Calculated properties

With PBE, we obtain for a CoNiSi<sub>4</sub>(101) slab (P4/mmm, No. 123) (12.4 Å film) a work function of 4.90 eV. With PBEsol, we obtain for a hexagonal Lu<sub>2</sub>O<sub>3</sub>(0001) slab (17.3 Å film) a calculated minimum direct band gap of 3.623 eV. Measurements on bulk Lu2O3 (Ia-3) find a band gap of 5.5 eV (optical edge). With r2SCAN, we obtain for SbGe<sub>2</sub> (P2, No. 3) (remark: doubtful: it includes the strain energy of another functional's geometry) a ΔE<sub>f</sub> of 0.35 eV atom⁻¹. Calculations on CdZnSSe (P3m1, No. 156) with HSE06@PBE yield a calculated minimum direct band gap of 1.571 eV. In experiments on Cd0.5Zn0.5S0.5Se0.5 (wurtzite, P63mc), the band gap is 2.45 eV (film, 300 K, optical transmission). With HSE06, we obtain for sulvanite-type Cu<sub>3</sub>TaS<sub>4</sub> a calculated band gap E<sub>g</sub> of 2.98 eV. Experiment gives Cu3TaS4 (P-43m) a band gap of 2.75 eV (sulvanite). With PBE, we obtain for the (110) surface of FeCoB (Fmmm) (7.2 Å film) a work function of 4.40 eV. With AM05, we obtain for a Sn<sub>2</sub>GeSi(11-20) slab (R3m, No. 160) (8.5 Å film, hydrogen-capped) an ionization potential of 4.34 eV. With PBE, we obtain for GeAs (P4/mmm, No. 123) a bulk modulus B<sub>0</sub> of 74 GPa. Calculations on HP3-SiS<sub>2</sub> with PBEsol+D3 (remark: doubtful: it relaxed to a cell whose proportions differ from the given one's by over 8%) yield a V/N of 20.6 A^3/atom. When it is measured, the volume is 21.34 Å³/atom (diffraction). Calculations on a (110) thin film of SrF<sub>2</sub> (about 8 Å thick, with Ba for the outermost Sr) with PBEsol yield a mean NN distance of 2.480 angstrom, a geometric thickness (center to center of the outermost atoms) of 6.230 angstrom and a substituent–host NN distance in the slab of 2.514 angstrom. Calculations on L12 Pt<sub>3</sub>Ga with PBE yield a V/N of 15.3 A^3/atom. Experiment gives Pt3Ga (P4/mbm) a volume of 14.76 Å³/atom (diffraction). With PBE, we obtain for Al<sub>2</sub>InN<sub>3</sub> (Cmc2<sub>1</sub>, No. 36) a mean interatomic distance between aluminum and its 4 nearest neighbouring atoms of 1.909 angstrom. Calculations on Ta<sub>3</sub>NbCr<sub>2</sub>N<sub>6</sub> (P3, No. 143) with PBEsol yield a density of states within about 0.4 eV of the Fermi energy of 0.388 states/eV per atom, a spin polarization near E<sub>F</sub> of 55.70 % and an excess enthalpy over a mechanical mixture of P-6 TaNbN<sub>2</sub> and P-6 TaCrN<sub>2</sub> of -1.083 meV per atom. Calculations on Ti<sub>2</sub>AlGaO<sub>6</sub> (R3, No. 146) with AM05 yield a density of states within about 0.4 eV of the Fermi energy of 0.513 states/eV per atom, a spin polarization near E<sub>F</sub> of 90.75 % and a maximum spin magnetic moment on a single atom of 0.870 Bohr magnetons. With PET-OMAD-S+D3(BJ) (machine-learned potential), we obtain for an atomically thin sheet of InAl<sub>2</sub>GaSe<sub>6</sub> (Cm, No. 8) (2 layers) a cleavage energy of 0.66 J/m2. With PBE+D3(BJ), we obtain for Bi at the Te position (Bi<sub>Te</sub>) in Sb<sub>2</sub>Se<sub>2</sub>Te (R-3m, No. 166) (1 in 7) a substitution energy E<sub>sub</sub> of 1.08 eV. With PET-OMat-S (machine-learned potential), we obtain for an InAuCuSb(11-20) slab (P3m1, No. 156) (4.3 Å film) a surface energy σ of 0.59 J/m2. With r²SCAN+rVV10, we obtain for the (010) surface of NiAgCu2 (P21/m) (7.9 Å film) a work function of 4.39 eV. Calculations on a neutral Te-on-Ga antisite in rock-salt GaTe (Fm-3m) (32-atom cell, Ga-rich) with PBE+D3 (remark: doubtful: it includes the strain energy of another functional's geometry) yield a defect formation energy of 1.76 eV. With optB88-vdW, we obtain for Pd<sub>5</sub>InP (P4/mmm, No. 123) a density of states within about 0.4 eV of the Fermi energy of 0.208 states/eV per atom. Calculations on Ru<sub>2</sub>Co<sub>3</sub>Rh (P3m1, No. 156) with PET-OMat-S (machine-learned potential) yield a ΔE<sub>f</sub> of 0.16 eV atom⁻¹. Calculations on a neutral Ir vacancy in B2 IrAl (Pm-3m) (32-atom cell, Al-rich) with PBE (remark: doubtful: it includes the strain energy of another functional's geometry) yield a defect formation energy of -0.84 eV. Calculations on a SnHfO<sub>4</sub>(110) slab (I4<sub>1</sub>md, No. 109) (7.3 Å film) with revPBE (remark: doubtful: it includes the strain energy of another functional's geometry) yield a surface energy σ of 1.04 J/m2. With WC, we obtain for Ba<sub>2</sub>TiVO<sub>6</sub> (P4/mmm, No. 123) (remark: doubtful: the smearing may have much effect on the result) a maximum spin magnetic moment on a single atom of 0.782 Bohr magnetons. With PET-OMat-S (machine-learned potential), we obtain for Al<sub>2</sub>B<sub>2</sub>P<sub>3</sub>N (Fmm2, No. 42) a transverse acoustic velocity v<sub>T</sub> in polycrystalline form of 5.454 km/s and a Debye temperature from elastic constants of 753.9 K. Calculations on TiRu<sub>2</sub>GeO<sub>8</sub> (Immm, No. 71) with r2SCAN (remark: doubtful: it includes the strain energy of another functional's geometry) yield an excess enthalpy over a mechanical mixture of Immm TiRu<sub>3</sub>O<sub>8</sub> and Immm TiGe<sub>3</sub>O<sub>8</sub> of 35.90 meV per atom. Calculations on a TaPbSe<sub>2</sub>(11-20) slab (P-6m2, No. 187) (5.1 Å film) with AM05 (remark: doubtful) yield a density of states within about 0.2 eV of the Fermi energy of 0.566 states/eV per atom. Calculations on WCrPN (P3m1, No. 156) with WC (remark: doubtful) yield a density of states within about 0.4 eV of the Fermi energy of 0.679 states/eV per atom. Calculations on K<sub>5</sub>NaMnCl<sub>8</sub> (Immm, No. 71) with PBEsol yield a mean interatomic distance between potassium and its 6 nearest neighbouring atoms of 3.081 angstrom. Calculations on neutral interstitial F (F<sub>i</sub>) in MgSiO<sub>3</sub> (C2/m, No. 12) (30-atom cell, from the pure elements) with PBEsol yield a defect formation energy of 1.26 eV. With MACE-MPA-0+D3(BJ) (machine-learned potential), we obtain for a neutral S interstitial (S<sub>i</sub>) in TiSnS<sub>4</sub> (P3m1, No. 156) (24-atom cell, from the pure elements) a defect formation energy of 0.64 eV. Calculations on a neutral vacancy on the Al sublattice (V<sub>Al</sub>) (site 1 of 3) in TaNbAl<sub>6</sub> (Cmmm, No. 65) (under -0.75% of biaxial strain in the (010) plane ({001} on the underlying tetragonal axes), 32-atom cell) with PBEsol yield a density of states within about 0.4 eV of the Fermi energy of 0.291 states/eV per atom.